Calculated properties

## N4Nb3Ta (#44), neutral nitrogen vacancy defect (VN) (next to 5 Nb and 1 Ta), supercell of 32 atoms
DFT-PBEsol results
DOS near EF (about ±0.4 eV): 0.321 states/eV per atom

## NbSi3C4 (P3m1), neutral Si vacancy (site 1 of 3), 32-atom cell, from the pure elements
rSCAN results
remark: doubtful: it includes the strain energy of another functional's geometry
ΔEf: 6.77 eV

## yttrium tantalate (YTaO4) (#4)
HSE06@PBE results
calculated band-gap energy: 5.06 eV
lab value: YTaO4 (phase not stated): optical gap = 5.0 eV (luminescence excitation spectrum)

## Ba2O6SnZr (#225)
rigid-ion Morse (force field) results
Hill shear modulus: 96.31 GPa
Hill Young's modulus EH: 242.0 GPa
mixing enthalpy with respect to Pm-3m BaZrO3 and Pm-3m BaSnO3: -0.746 meV atom⁻¹
ν_VRH: 0.256
polycrystalline longitudinal sound velocity: 6.625 km s⁻¹
transverse sound velocity vt of the polycrystalline aggregate: 3.792 km s⁻¹

## Y3Hf3CoHg2 (Amm2), neutral Co-on-Hg antisite, 27-atom cell
DFT-PBEsol results
mean outward NN displacement Δr around the defect: -0.104 Å
displacement d_max of the most displaced host atom: 0.317 Å

## GeNi2Si(010) (#26), slab thickness = 5.6 Å
DFT-PBEsol results
D(EF): 0.644 states/eV per atom

## Si3CGe2 (P3m1), neutral Ge vacancy (site 1 of 2), 24-atom cell, from the pure elements
MACE-MPA-0 (machine-learned potential) results
ΔEf: 0.67 eV

## C5Si4Sn (#160), indium replacing tin (InSn), 1 of 4 replaced
DFT-PBE results
a-axis length: 3.182 Å
lattice parameter c: 39.64 Å
average bond length at the dopant site (4 nearest neighbors): 2.146 Å
change in average atomic volume: -0.192 %

## titanium orthosilicate (TiSiO4) (#65)
DFT-PBEsol results
E_f: -2.86 eV atom⁻¹

## xenotime YPO4 (I41/amd), (110) surface, 4.9 Å film
DFT-PBEsol results
conduction band minimum below the vacuum level: 2.86 eV

## Ge2N4Si (#11)
SevenNet-l3i5 (machine-learned potential) results
E_f: -0.43 eV atom⁻¹

## nickel bromide (NiBr2) (#166), indium replacing nickel (InNi), 25% In-doped
PBE+D3(BJ) results
total spin moment ms of the cell: 5.016 μ_B
largest local magnetic moment (spin contribution): 1.253 μ_B

## Ba2S6ScTa(11-20) (#148), slab thickness = 14.1 Å
DFT-PBEsol results
ionization energy: 5.90 eV

## hcp Co (P63/mmc), (0001) surface, 11.9 Å film
DFT (LDA) results
DOS near EF (about ±0.2 eV): 0.936 states/eV per atom
electron spin polarization in an energy window around EF: -61.53 %
largest local magnetic moment (spin contribution): 1.642 μ_B

## TaNbAl6 (C2/m), (010) surface, 5.7 Å film
PET-OMat-S (machine-learned potential) results
surface energy γ: 1.94 J/m²

## α-gallium oxide
DFT-PBE results
V/N: 10.1 Å³ per atom
lab value: Ga2O3 (C2/m): volume = 10.44 Å³/atom (273 K, diffraction)

## BN, (110) film, about 9 Å thick
DFT-PBE results
ionization energy: 6.65 eV

## willemite-II silicon nitride, neutral nitrogen vacancy defect (VN), 28-atom cell, Si-rich growth conditions
DFT-PBE results
ΔEf: 3.42 eV

## CGeSi2 (#160), neutral germanium on the silicon site (GeSi) (site 3 of 4), supercell of 32 atoms
PBE+D3(BJ) results
mean outward NN displacement Δr around the defect: 0.063 Å
displacement d_max of the most displaced host atom: 0.063 Å

## Cu2Ni(010) (#71), slab thickness = 3.5 Å
DFT-r2SCAN results
mean nearest-neighbour (NN) spacing: 2.416 Å
slab thickness d between the centres of the outermost atoms: 1.793 Å
shortest interatomic contact: 2.416 Å

## Ti2HfCN2 (Immm), (010) surface, 8.9 Å film
DFT (LDA) results
workfunction: 3.39 eV

## BaIn4, thin (100)-oriented layer, approx. thickness 7 Å, Al instead of the outermost In
DFT-PBE results
workfunction: 3.77 eV

## BiC2Nb (#160)
PBE+D3(BJ) results
a-axis length: 3.456 Å
lattice parameter c: 21.16 Å
crystal density: 7.416 g/cm3
mean nearest-neighbour (NN) spacing: 2.117 Å
mean interlayer d-spacing: 7.054 Å

## zirconium silicate (ZrSiO4) (#150)
DFT-PBE results
V/N: 20.7 Å³ per atom
lab value: ZrSiO4 (I41/amd): volume = 10.95 Å³/atom (diffraction)

## In2SSe (#156), 2D slab, 2-layer-thick film
r2SCAN+D3(BJ) results
conduction band minimum below the vacuum level: 4.39 eV

## MoSe4W (#51), 2D slab, 1-layer
PBE+D3(BJ) results
conduction band minimum below the vacuum level: 3.67 eV

## Ga2MgSc2(100) (#127), slab thickness = 10.8 Å
DFT-PBEsol results
DOS near EF (about ±0.2 eV): 0.924 states/eV per atom

## Cu2NiS8Ti3 (#166), palladium replacing copper (PdCu), 1 of 4 replaced
DFT-PBEsol results
DOS near EF (about ±0.4 eV): 0.446 states/eV per atom
electron spin polarization in an energy window around EF: -0.18 %
total spin moment ms of the cell: 1.014 μ_B
largest local magnetic moment (spin contribution): 0.630 μ_B

## In2PSb(11-20) (#160), slab thickness = 6.7 Å
DFT-PBE results
ionization energy: 4.86 eV

## sinoite (disilicon dinitride oxide)
DFT-PBEsol results
calculated lowest direct band-gap energy E_dir: 4.764 eV

## rock-salt ZnO (Fm-3m), (001) surface, 17.1 Å film
DFT-r2SCAN results
ionization energy: 5.26 eV
lab value: ZnO (P63mc): ionisation energy = 7.82 eV (photothreshold)

## Al4As3Sb (#215)
MACE-MPA-0 (machine-learned potential) results
compression modulus: 70 GPa